DFT results

crystal	space group	system	theory	remark	result	measured
layered LiVO2	R-3m	-	r²SCAN+U	-	theoretical density 4.17 g/cm3	density 4.4 g/cm³
WCr2MnO8	No. 44	-	r²SCAN+U	-	largest atomic magnetic moment 2.57 Bohr magnetons; μ_0M_s 0.00 T; energy gain of the FM state over the most stable alternative spin configuration -19 meV per magnetic atom	-
SnP2Se6	No. 163	-	r²SCAN+rVV10	-	volume per atom 26.1 Å^3/atom	-
CsAs2F7	P2/c	-	DFT-PBEsol	-	heat of formation -2.31 eV per atom	-
CrKF4	No. 127	-	PBE with spin-orbit coupling in second variation	-	μ_orb(PBE) of the highest-moment atom -0.035 Bohr magnetons	-
iron(III) fluoride (FeF3)	No. 182	-	DFT-HSE06	-	largest atomic magnetic moment 4.12 Bohr magnetons; μ_0M_s 0.00 T; energy gain of the FM state over the most stable alternative spin configuration -110 meV per magnetic atom	FeF3 (R-3c): saturation magnetisation 0.004 T (300 K, weak net moment of antiferromagnet); FeF3 (pyrochlore, Fd-3m): ordered moment 3.32 μB (for Fe, neutron diffraction)
Hf2ZrAu	P42/mmc	-	DFT-r2SCAN	-	magnetic moment 0.00 Bohr magnetons per atom	-
ZrRh7	Fm-3m	-	DFT-r2SCAN	-	volume per atom 14.4 Å^3/atom	-
HfFe5	P63mc	-	DFT-r2SCAN	-	largest atomic magnetic moment 3.12 Bohr magnetons; μ_0M_s 1.73 T; magnitude of the spin polarization at the Fermi level 10 %; energy gain of the FM state over the most stable alternative spin configuration 170 meV per magnetic atom	-
Al3Pd2Sm	No. 191	-	DFT-PBE	4f moments left out	magnetic moment 0.00 Bohr magnetons per atom	saturation moment per atom 0.02667 μB (single crystal, 1.9 K, SQUID magnetometry)
PrFe2B6	Cmmm	-	DFT-PBE	-	theoretical density 6.19 g/cm3; energy above the lowest-energy combination of other phases 48 meV/atom; DOS(E_F) 0.33 per eV per atom	-
Ni2Se	Fm-3m	-	DFT-PBE	-	heat of formation 0.00 eV per atom	-
Rh3Mg	No. 44	-	DFT-r2SCAN	-	theoretical density 9.79 g/cm3; energy above the lowest-energy combination of other phases -11 meV/atom; cohesive energy per atom 4.77 eV per atom; DOS(E_F) 0.60 per eV per atom	-
AlAuTi	No. 216	-	DFT-r2SCAN	-	volume per atom 18.6 Å^3/atom	-
Mn2CoSb	F-43m	-	DFT-r2SCAN	-	K_0 103 GPa	-
BiNaO2	No. 9	-	DFT-HSE06	-	calculated VBM–CBM gap 2.03 eV	-
Ir2LuGe	No. 139	no spin	DFT-PBE	-	theoretical density 14.11 g/cm3; cohesive energy per atom 6.12 eV per atom; DOS(E_F) 0.69 per eV per atom	-
cubic antiperovskite InNi3C	-	-	DFT-r2SCAN	-	theoretical density 8.90 g/cm3; cohesive energy per atom 4.84 eV per atom; DOS(E_F) 0.42 per eV per atom	-
barium ruthenate (BaRuO3)	No. 194	-	DFT-r2SCAN	-	theoretical density 6.56 g/cm3; energy above the lowest-energy combination of other phases 25 meV/atom; cohesive energy per atom 5.39 eV per atom	-
MoTaBa2O6	No. 65	-	DFT-r2SCAN	-	theoretical density 7.82 g/cm3; energy above the lowest-energy combination of other phases 14 meV/atom; cohesive energy per atom 6.44 eV per atom	-
CdCs2TeI2	No. 44	-	r²SCAN+rVV10	-	volume per atom 51.1 Å^3/atom	-
GeS2	P42/nmc	-	DFT-PBE	-	theoretical density 2.83 g/cm3; energy above the lowest-energy combination of other phases 55 meV/atom; cohesive energy per atom 3.57 eV per atom	GeS2 (phase not stated): density 2.94 g/cm³ (287 K), cohesive energy 3.63 eV per atom (heats of formation)
Na2InGaTe4	I-42m	-	HSEsol	-	calculated VBM–CBM gap 1.08 eV	-
Fe2Co4GaSi	R-3m	-	DFT-r2SCAN	-	heat of formation -0.35 eV per atom	-
TiCaN2	No. 122	-	HSEsol	-	calculated VBM–CBM gap 3.80 eV	-
NiLi2F5	No. 2	-	r²SCAN+U	-	volume per atom 10.3 Å^3/atom	-
Ba3TeF4	P4/mmm	-	r²SCANh	-	volume per atom 24.2 Å^3/atom	-
Hg3AsTe4I	No. 186	-	HSE06+D3	-	calculated minimum direct energy gap 1.85 eV; theoretical density 7.76 g/cm3; energy above the lowest-energy combination of other phases 1 meV/atom	-
Ba2Pt3Cd14	R-3m	-	DFT-r2SCAN	-	theoretical density 9.48 g/cm3; energy above the lowest-energy combination of other phases 28 meV/atom; cohesive energy per atom 2.25 eV per atom; DOS(E_F) 0.41 per eV per atom	-
orthorhombic germanium monosulfide	-	-	rev-vdW-DF2	-	calculated VBM–CBM gap 0.00 eV	band gap 1.59 eV (single crystal, room-temperature absorption)
lithium thiogallate (LiGaS2)	No. 33	-	DFT-HSE06	-	calculated VBM–CBM gap 4.25 eV	band gap 3.93 eV (300 K, optical absorption)
Ni3WP2	No. 11	-	DFT-r2SCAN	-	heat of formation -0.42 eV per atom	-